hybrid DFT (HSE06) predicts that trigonal Pt2TlSe3 (P-3m1) has a calculated band gap of 0.27 eV.

Experimentally, PbI2 (P-3m1) has a band gap of 2.55 eV (a direct gap, at about 4 K, from the exciton series). DFT-PBE predicts that trigonal PbI2 (P31c) has a calculated band gap of 2.24 eV.

Measurements on Bi (R-3m) find a smallest direct gap of 0.01 eV (semimetal, gap at L point, approximate). hybrid DFT (HSE06) gives rhombohedral Bi (R-3m) a calculated band gap of 0.00 eV.

As measured, Sr2Sb2O2S3 (P21/c) has a band gap of 2.44 eV (powder, diffuse reflectance). DD-r2SCANH with spin-orbit coupling predicts that monoclinic Sr2Sb2O2S3 (C2) has a calculated band gap of 2.39 eV.

DFT (r2SCAN) gives orthorhombic SrBr2 (Pbcn) a calculated band gap of 5.28 eV.

DFT (r2SCAN) gives Li3Rh2Si2 (I-43m) a calculated band gap of 0.00 eV.

Measurements on V2PbO6 (Pnma) find a band gap of 2.6 eV. hybrid DFT (HSE06) gives orthorhombic V2PbO6 (Pnma) a calculated band gap of 3.37 eV.

hybrid DFT (HSE06) predicts that Li2ScAlO4 (I-4m2) has a calculated band gap of 6.22 eV.

hybrid DFT (HSE06) predicts that orthorhombic CdSr2As2 (Cmc21) has a calculated band gap of 1.19 eV.

DFT (r2SCAN) predicts that hexagonal Os3ReTh2 (P63/mmc) has a calculated band gap of 0.00 eV.

hybrid DFT (HSE06) gives monoclinic LuLiOF2 (P21/c) a calculated band gap of 6.53 eV.

hybrid DFT (HSE06) gives trigonal Hf2N2Se (P-3m1) a calculated band gap of 1.45 eV.

hybrid DFT (HSE06) predicts that triclinic Cd2B2O5 (P-1) has a calculated band gap of 4.32 eV.

DFT (r2SCAN) gives tetragonal ordered BeTe0.75Se0.25 (P-4m2) a calculated band gap of 2.30 eV.

hybrid DFT (HSE06) gives tetragonal TaBO4 (I41/amd) a calculated band gap of 5.30 eV.

r2SCAN+U gives MgNiTi2O6 (R3) a calculated band gap of 3.53 eV.

hybrid DFT (HSE06) gives La4CNTeCl3 (R3m) a calculated band gap of 0.90 eV.

DFT (r2SCAN) gives tetragonal GdCsSiO4 (I-4) a calculated band gap of 3.95 eV.

r2SCAN+rVV10 predicts that antiperovskite RhFe3N has a calculated band gap of 0.00 eV.

Experimentally, Bi0.5Na0.5TiO3 (rhombohedral perovskite, R3c) has a band gap of 3.3 eV. an optimally tuned hybrid with spin-orbit coupling predicts that rhombohedral Ti2BiNaO6 (R3) has a calculated band gap of 3.88 eV.

DFT-PBE gives orthorhombic TaNiKS3 (Cmcm) a calculated band gap of 0.00 eV.

an optimally tuned hybrid with spin-orbit coupling predicts that trigonal Pa2BaO6 (P-3m1) has a calculated band gap of 5.21 eV.

DFT (r2SCAN) gives triclinic U4CaO13 (P-1) (ISPIN = 1) a calculated band gap of 1.91 eV.

In experiments on Sn3La (Pm-3m), the band gap is 0 eV (a metal, no gap). DFT (r2SCAN) gives AuCu3-type Sn3La a calculated band gap of 0.00 eV.

r2SCAN+U predicts that monoclinic NiNa4SbO6 (C2) has a calculated band gap of 0.62 eV.

HSEsol predicts that Cs2SrPbI6 (P4/mmm) has a calculated band gap of 2.32 eV.

hybrid DFT (HSE06) gives monoclinic NaB2F7 (Pc) a calculated band gap of 10.47 eV.

r2SCANh gives cubic NbInSr2O6 (Fm-3m) a calculated band gap of 5.07 eV.

hybrid DFT (HSE06) predicts that KZnAs (P-6m2) has a calculated band gap of 0.98 eV.

DFT (r2SCAN) gives CeFeRuB6 (Imm2) a calculated band gap of 0.00 eV.

hybrid DFT (HSE06) gives trigonal Cu3CsO2 (P-3m1) a calculated band gap of 2.89 eV.

r2SCAN+rVV10 predicts that orthorhombic Th2N2Te3 (Immm) has a calculated band gap of 0.00 eV.